formula; symmetry; case; theory; remark; result; observed
NaLiN2O6; R-3; Zn substituting for Li, 1 in 4; DFT (PBE); -; "total spin magnetic moment of the cell 0.958 μ_B; highest spin moment of any atom 0.067 μ_B"; -
indium(I) iodide; -; (010) thin film, about 12 Å thick, with Tl for the outermost In; DFT (PBE); -; calculated E_gap 1.4 eV; -
Bi3 S3 Sb1 Te3; Pm; atomically thin sheet, 2 layers; HSE06@PBE; -; calculated minimum direct energy gap 0.825 eV; -
Al1 As4 In3; P-43m; -; r2SCAN meta-GGA; doubtful: it includes the strain energy of another functional's geometry; formation energy from the elements -0.4 eV/atom; -
TaVO5; P21/m; (010) surface, 3.7 Å film; HSE06 hybrid DFT; -; calculated E_gap 3.3 eV; -
S1 Sb2 Te2; R3m; -; r²SCAN+rVV10; doubtful: it includes the strain energy of another functional's geometry; formation energy from the elements -0.2 eV/atom; -
bcc molybdenum; -; substitutional Re dopant, 6.25% Re; DFT (PBE); -; "lattice constant a 3.158 angstrom; ⟨d_NN⟩ (dopant site, 8-fold coordination) 2.736 angstrom; volumetric strain based on volume per atom -0.440 %"; -
ZrTiSi2; Pmn21; (100) surface, 7.5 Å film; PET-MAD-S 1.6 (machine-learned potential); -; surface formation energy 2.0 J/m2; -
Na4TiSnO6; C2; -; MACE-MPA-0 (machine-learned potential); -; bulk elastic modulus 83 GPa; -
Co2 Ni1 Si6; P-3m1; neutral interstitial H, 36-atom cell, from the pure elements; RPBE; doubtful: it includes the strain energy of another functional's geometry; energy of formation 1.0 eV; -
O6 Si1 Sn1 Zn2; R3; -; DFT (PBE); doubtful: it includes the strain energy of another functional's geometry; formation energy from the elements -1.7 eV/atom; -
boron subphosphide(10-11) surface; R-3m; 9.5 Å film; HSE06 hybrid DFT; -; calculated E_gap 0.0 eV; bulk B6P (R-3m): band gap 3.3 eV (300 K, indirect)
S1 Se1 Te2 Zn4; P3m1; -; SevenNet-l3i5 (machine-learned potential); -; bulk elastic modulus 50 GPa; -
Ge1 Si2 Sn1(11-20) surface; R3m; 8.2 Å film, hydrogen-capped; r2SCAN meta-GGA; -; ionization energy 4.8 eV; -
Ta1 W1(010) surface; P2/m; 6.8 Å film; r2SCAN meta-GGA; -; "average nearest-neighbor distance 2.722 angstrom; film thickness t from the outermost nuclear positions 4.591 angstrom; shortest nearest-neighbor distance 2.690 angstrom"; -
FeSi-type OsSi; P213; -; PET-MAD-S 1.6 (machine-learned potential); -; average volume per atom 13 Å3/atom; volume 13.22 Å³/atom (diffraction)
Ge2 O8 Sn1 Zr1; C222; -; MACE-MPA-0 (machine-learned potential); -; "polycrystalline shear wave velocity 3.244 km s⁻¹; θ_D from elastic constants 463.3 K"; -
Mo1 N2 Ti1; P-3m1; -; DFT (PBE); -; "density of states within about 0.2 eV of the Fermi energy 0.295 states/eV per atom; mean Fermi velocity ⟨v_F⟩ 3.586 10⁵ m/s; shear modulus (VRH average) 214.4 GPa; polycrystalline Young's modulus (Hill) 523.2 GPa; elastic modulus C11 526.3 GPa; elastic modulus C12 177.2 GPa"; -
Cr2 Si2 Th1; I4/mmm; substitutional Ta on the Th site, 1 in 5; r2SCAN meta-GGA; doubtful: it includes the strain energy of another functional's geometry; substitutional energy 3.9 eV; -
cadmium hafnate; R3c; -; r²SCANh; -; calculated minimum direct energy gap 3.964 eV; -
marcasite-type copper diselenide; -; -; DFT (PBEsol); -; density of states within about 0.2 eV of the Fermi energy 0.483 states/eV per atom; -
Al2 Ga1 In1 Se6; R3; neutral interstitial H, 30-atom cell, from the pure elements; PBE+D3(BJ); doubtful: it includes the strain energy of another functional's geometry; energy of formation 1.1 eV; -
Al1 As3 Ga2; Cm; -; DFT (PBEsol); -; average volume per atom 23 Å3/atom; -
Al1 Ga3 O6; R3; -; PBEsol+D3(BJ); -; calculated E_gap 3.4 eV; Al0.5Ga1.5O3 (alloy, monoclinic beta, C2/m): band gap 5.15 eV (film, XPS energy loss onset)
indium monotelluride; C2/m; -; DFT (PBEsol); -; formation energy from the elements -0.3 eV/atom; InTe (I4/mcm): formation enthalpy -17.2 kcal/mol (298 K)
silica(100) surface; Pna21; 12.7 Å film; DFT-LDA; -; electron affinity χ 4.9 eV; SiO2 (amorphous): electron affinity 0.9 eV (298 K)
chalcopyrite cadmium tin arsenide(110) surface; -; 6.5 Å film; PBEsol+D3(BJ); doubtful: it includes the strain energy of another functional's geometry; surface formation energy 0.8 J/m2; -
Pb2ZrTiO6; Pmm2; N substituting for O (next to 2 Ti), 1 in 24; DFT (PBEsol); -; "total spin magnetic moment of the cell 1 μ_B; highest spin moment of any atom 0.506 μ_B"; -
F5 O7 V6; Amm2; neutral O monovacancy (site 1 of 3), 36-atom cell; DFT (PBEsol); -; "density of states within about 0.4 eV of the Fermi energy 0.573 states/eV per atom; spin polarization near E_F 78.33 %; total spin magnetic moment of the cell 20.02 μ_B; highest spin moment of any atom 1.560 μ_B"; -
Cd1 Cl8 Li5 Na1; Immm; -; PBE+D3(BJ); doubtful: it includes the strain energy of another functional's geometry; mixing energy relative to Na6CdCl8 and Li6CdCl8 in the Fm-3m structure 9.158 meV/atom; -
Bi2 In1 Sb3 Te9; Cm; atomically thin sheet, 1 layer; PBE+D3(BJ); -; formation energy from the elements -0.1 eV/atom; -
scandium nitride; -; (001) thin film, about 9 Å thick, with Y for the outermost Sc; DFT (PBE); -; "average nearest-neighbor distance 2.251 angstrom; thickness t measured between outermost atomic centres 6.995 angstrom; substituent–host NN distance in the slab 2.256 angstrom"; -